Simulation summary

## WMoPt4 (P4/mmm, #123), uniaxial [001] strain of +0.8%
optB88-vdW results
volume per atom: 15.7 A^3/atom

## Ge3Se4O2 (P1), +2.4% biaxial strain in the (010) plane
r2SCAN meta-GGA results
volume per atom: 24.0 A^3/atom

## CaNiRuSi2 (I-4m2, #119)
r2SCAN meta-GGA results
remark: without LO-TO splitting
highest optical phonon frequency at Γ: 408 cm-1

## MgVRu2 (P4/mmm)
MS-PBEl results
mean density of states in a window of roughly ±0.2 eV centred on E_F: 0.681 states/eV per atom
mean Fermi velocity ⟨v_F⟩: 3.811 10⁵ m/s

## TiNbCo4Al2 (Pmm2, #25)
DFT (PBEsol) results
modulus of rigidity (Hill average): 77.05 GPa
E_Hill: 203.3 GPa
Poisson's ratio (Voigt–Reuss–Hill average): 0.320
polycrystalline P-wave velocity: 6.388 km s⁻¹
polycrystalline transverse sound velocity: 3.290 km s⁻¹
Debye temperature from elastic constants: 472.0 K

## Fe8In (I4/mmm, #139)
DFT (PBEsol) results
mean density of states in a window of roughly ±0.2 eV centred on E_F: 0.952 states/eV per atom
spin polarization ratio near the Fermi energy: -11.81 %
modulus of rigidity (Hill average): 79.79 GPa
E_Hill: 204.9 GPa
C11: 222.8 GPa
C12: 138.3 GPa

## BaCa2SeO6 (R-3), +2% biaxial strain in the (0001) plane
DFT (PBEsol) results
calculated minimum direct band gap: 2.666 eV

## AuIn2 (Fm-3m)
DFT-LDA results
volume per atom: 22.7 A^3/atom
experimental value: volume = 22.91 Å³/atom (diffraction)